Crystal & Space group & System & Functional & Remark & Result & measured \\
\hline
Zr2Ta2C3Si & Imm2, #44 & - & PBEsol & - & density of states within about 0.2 eV of the Fermi level 0.273 states/eV per atom; shear modulus (Hill average) 138.9 GPa; Young's modulus (Hill average) 345.9 GPa; Poisson's ratio (Hill average) 0.245; longitudinal speed of sound in a polycrystal 6.554 km/s; transverse speed of sound in a polycrystal 3.807 km/s & - \\
Ti2NiPd & P4mm, #99 & - & v2-sregTM & - & density of states within about 0.2 eV of the Fermi level 1.129 states/eV per atom; mean Fermi velocity 2.121 10⁵ m/s & - \\
rhodium metal (Rh) & R-3m, #166 & - & r2SCAN-L & - & density of states within about 0.2 eV of the Fermi level 1.630 states/eV per atom; mean Fermi velocity 3.796 10⁵ m/s; energy relative to the fcc structure 27.56 meV/atom & - \\
BaScPd2Ga2 & P-3m1, #164 & - & optB88-vdW & - & density of states within about 0.2 eV of the Fermi level 0.754 states/eV per atom & - \\
TaIrGe & P-62m, #189 & - & LDA & - & density of states within about 0.2 eV of the Fermi level 0.798 states/eV per atom & - \\
VMoNbS6 & Cm, #8 & biaxially strained by +2% in the (001) plane, cell otherwise fixed & r2SCAN & - & density of states within about 0.2 eV of the Fermi level 0.417 states/eV per atom & - \\
ZnVN2 & R-3m & on the lattice of MgVN2 & BLYP & - & density of states within about 0.2 eV of the Fermi level 0.724 states/eV per atom; mean Fermi velocity 2.413 10⁵ m/s & - \\
RhAg4 & I4/m, #87 & +2.4% [001] uniaxial strain & BLYP & - & density of states within about 0.2 eV of the Fermi level 0.517 states/eV per atom; energy relative to the unstrained cell 1.553 meV/atom; uniaxial stress, positive in tension 1.177 GPa & - \\
Sb3Se2 & R-3m & on the lattice of Sb3Te2 & HSE06 & - & density of states within about 0.2 eV of the Fermi level 0.702 states/eV per atom & - \\
ZrIrCuIn & F-43m, #216 & - & PBEsol & - & density of states within about 0.2 eV of the Fermi level 0.708 states/eV per atom; mean Fermi velocity 3.701 10⁵ m/s; shear modulus (Hill average) 41.34 GPa; Young's modulus (Hill average) 114.7 GPa; elastic constant C11 192.9 GPa; elastic constant C12 158.5 GPa & - \\
TiNbSnC & P-6m2, #187 & - & r2SCAN & - & density of states within about 0.2 eV of the Fermi level 0.576 states/eV per atom & - \\
Ta4Au & I4/m, #87 & +1% biaxial strain parallel to (110) & HISS & - & density of states within about 0.2 eV of the Fermi level 0.664 states/eV per atom; energy relative to the unstrained cell 2.663 meV/atom; mean in-plane stress, positive in tension 2.400 GPa & - \\
SrPdAs & P63/mmc & - & LDA (VWN) & - & density of states within about 0.2 eV of the Fermi level 0.731 states/eV per atom & - \\
Pd4Ni & Immm & - & PBEsol & - & density of states within about 0.2 eV of the Fermi level 1.683 states/eV per atom; spin polarisation near the Fermi level -53.67 %; shear modulus (Hill average) 65.27 GPa; Young's modulus (Hill average) 177.0 GPa; largest spin moment on one atom 0.945 μB; Poisson's ratio (Hill average) 0.356 & - \\
1T-platinum diselenide & P-3m1, #164 & +0.75% [11-20]/[0001] shear strain & r2SCAN+D3(BJ) & - & density of states within about 0.2 eV of the Fermi level 0.140 states/eV per atom; energy relative to the unstrained cell 0.101 meV/atom; shear stress 0.204 GPa & - \\
beta-erbium dihydride & Fm-3m, #225 & - & HSE06 & - & density of states within about 0.2 eV of the Fermi level 1.391 states/eV per atom; spin polarisation near the Fermi level -86.28 %; largest spin moment on one atom 2.804 μB & ordered moment = 2.75 μB (powder, for Er, 166Er Mössbauer hyperfine field) \\
ZnAg3 & Pm-3m, #221 & - & MS2 & - & density of states within about 0.2 eV of the Fermi level 0.269 states/eV per atom; mean Fermi velocity 12.23 10⁵ m/s & - \\
Au6BSn2 & Fm-3m, #225 & constrained to the Ni6BSn2 lattice & BLYP & doubtful & density of states within about 0.2 eV of the Fermi level 0.291 states/eV per atom & - \\
Au2Pt & Immm, #71 & - & HISS & - & density of states within about 0.2 eV of the Fermi level 0.264 states/eV per atom; mean Fermi velocity 11.56 10⁵ m/s & - \\
Hf2RuN3 & I4/mmm & - & HISS & - & density of states within about 0.2 eV of the Fermi level 0.139 states/eV per atom & - \\
CoNiZnGa & I-4m2, #119 & - & LDA & - & density of states within about 0.2 eV of the Fermi level 0.650 states/eV per atom; mean Fermi velocity 3.488 10⁵ m/s & - \\
Zr4GeC2P & P-6m2, #187 & - & rev-vdW-DF2 & - & density of states within about 0.2 eV of the Fermi level 0.336 states/eV per atom & - \\
Ni4MnGe3 & Im-3m, #229 & - & r2SCAN & not the ground state & density of states within about 0.2 eV of the Fermi level 0.394 states/eV per atom; spin polarisation near the Fermi level 0.98 %; largest spin moment on one atom 3.871 μB & - \\
B4N2PAs & R3m, #160 & +2.4% [11-20] uniaxial strain & PBEsol & - & density of states within about 0.2 eV of the Fermi level 0.036 states/eV per atom; energy relative to the unstrained cell 4.603 meV/atom; uniaxial stress, positive in tension 6.816 GPa & - \\